crystal; space group; system; observed; theory; remark; result
CaAg₂Se₂; P3̄m1, #164; -; -; RPA@r2SCAN; -; formation energy -0.97 eV per atom
RuCuAl₂; Cm, #8; -; -; SevenNet-0 (machine-learned potential); doubtful: it relaxed to a cell whose proportions differ from the given one's by over 8%; lowest optical phonon at the zone centre (negative if imaginary) 120.0 cm⁻¹
BiSCl; P3m1; -; BiSCl (Pnma): band gap = 1.89 eV (experimental value quoted from Springer Materials); HSE06+D3(BJ); -; calculated band gap 2.28 eV
Ti₃W; Pm3̄n, #223; -; -; EAM (force field); -; volume 18.0 Å³ per atom
Cd3Zn2S4Se; R3m; -1% uniaxial strain along [11-20]; -; hybrid DFT (HSE06); -; volume 23.8 Å³ per atom
BaSr₅S₂Se₄; C2/m, #12; -; -; PET-OMAD-S (machine-learned potential); -; volume 29.6 Å³ per atom
AlGa3NAs3; Pm; -; -; DFT (r2SCAN); -; lowest optical phonon at the zone centre (negative if imaginary) 69.60 cm⁻¹
cubic yttria; Ia3̄, #206; -; -; DFT (PBEsol); -; lowest optical phonon at the zone centre (negative if imaginary) 108.0 cm⁻¹
CrNi₂; Cmcm, #63; -; -; hybrid DFT (HSE06); -; density of states within about 0.2 eV of the Fermi level 0.458 states/eV per atom
NaLi₂PBr₆; R3̄, #148; -; -; PET-OMat-S (machine-learned potential); without LO-TO splitting; highest zone-center phonon 331 cm⁻¹
MgIr2Sn2; P-3m1; -; -; MACE-MPA-0 (machine-learned potential); -; "elastic constant C44 42.43 GPa; Poisson's ratio (Hill average) 0.327; longitudinal speed of sound in a polycrystal 3.991 km/s; transverse speed of sound in a polycrystal 2.024 km/s; elastic Debye temperature 252.5 K"
CaTc₂O₈; P3̄m1, #164; -; -; r2SCAN+rVV10; -; volume 15.3 Å³ per atom
Hf₂ZrGa₃Al₆; Fmmm, #69; (001) plane strained biaxially by +1.6%; -; MS-B86bl; -; "density of states within about 0.4 eV of the Fermi level 0.311 states/eV per atom; energy relative to the unstrained cell 7.631 meV/atom; mean in-plane stress, positive in tension 4.251 GPa"
FeV; Pm-3m; -3% biaxial strain in the (001) plane; -; PBEsol+DMFT; -; "largest lasting moment of a d shell in the paramagnet 0.793 μB; largest instantaneous moment of a d shell 1.903 μB; mass enhancement of the quasiparticles 1.919"
ordered Cd₀.₅Zn₀.₅S; P3m1, #156; (0001) plane strained biaxially by -1%; -; Stillinger-Weber (force field); -; volume 21.9 Å³ per atom
AgCd₂GaTe₄; I4̄2m, #121; -; -; PET-OMAD-S (machine-learned potential); without LO-TO splitting; highest zone-center phonon 195 cm⁻¹
YBiS₂Se; P2/m, #10; -; -; r2SCAN+D3(BJ); -; "mean distance from Bi to its 6 nearest neighbours 2.884 Å; mean distance from Y to its 6 nearest neighbours 2.829 Å"
In2Ga5As6Sb; R3m; -; -; r2SCANh; -; calculated band gap 0.48 eV
MgAg5; P-62m; -; -; r2SCAN+D3(BJ); -; volume 17.0 Å³ per atom
Zn2SnSe4; I-4; -; -; r2SCAN+D3(BJ)-ATM; doubtful: it includes the strain energy of another functional's geometry; formation energy -0.64 eV per atom
ZrTaSi₂Te₂; Imma, #74; -; -; SCAN+rVV10; -; calculated band gap 0.00 eV
ZrAuGa; P63mc; -; -; hybrid DFT (HSE06); -; density of states within about 0.2 eV of the Fermi level 0.205 states/eV per atom
NiPt₂Se₆; R3̄, #148; -; -; rVV10; -; volume 20.8 Å³ per atom
Ta₃NbCo₄Ge₄; P4̄3m, #215; +0.5% [110] uniaxial strain; -; HSE12; -; lowest optical phonon at the zone centre (negative if imaginary) 119.9 cm⁻¹